Computed values

1. BaCoOS (Cmcm, no. 63): DFT-HSE06 calculated least direct gap 3.22 eV [expt.: band gap 1.3 eV (single crystal, 295 K, optical conductivity from reflectance)]
2. YPt2GeSi (P4/nmm, no. 129): DFT-r2SCAN field gradient Vzz (Si) -1.24 ×10²¹ V/m², field gradient's asymmetry (Si) 0.00
3. CaCN2 (P21/c): DFT-r2SCAN electron mass (at 3° from c) 1.6 m_e, electron mass (along b) 1.8 m_e, electron mass (at 3° from the normal to the bc plane) 1.8 m_e
4. Sr2TmReO6 (Fm-3m, no. 225): DFT-r2SCAN colour CIELAB (L*) 39, colour CIELAB (a*) -1, colour CIELAB (b*) -7, colour CIELAB (C*) 7
5. Tl3CeU2Se6 (C2/m, no. 12): r²SCAN+rVV10 mean Bader basin volume (Tl) 31.5 Å³, mean Bader basin volume (Ce) 21.6 Å³, mean Bader basin volume (U) 22.7 Å³, mean Bader basin volume (Se) 34.0 Å³
6. C3H8NNaO6S (P21/c): r²SCAN+SOC valence spin splitting 0.00 meV, valence spin splitting coefficient α 0.00 eV Å, conduction spin splitting 0.00 meV, conduction spin splitting coefficient α 0.00 eV Å
7. La10Bi3Sb3 (P-62m): r²SCAN+rVV10 field gradient Vzz (Bi) 13.3 ×10²¹ V/m², field gradient's asymmetry (Bi) 0.63, quadrupole coupling size (Bi) 135 MHz, highest NQR line (Bi) 21.8 MHz, field gradient Vzz (Sb) 5.68 ×10²¹ V/m², field gradient's asymmetry (Sb) 0.86
8. V5B2S (I4/mcm, no. 140): DFT-r2SCAN interband ε2 (0.5 eV) 68, interband ε2 (0.75 eV) 48, interband ε2 (1 eV) 37, interband ε2 (1.25 eV) 32, interband ε2 (1.5 eV) 27, interband ε2 (2 eV) 24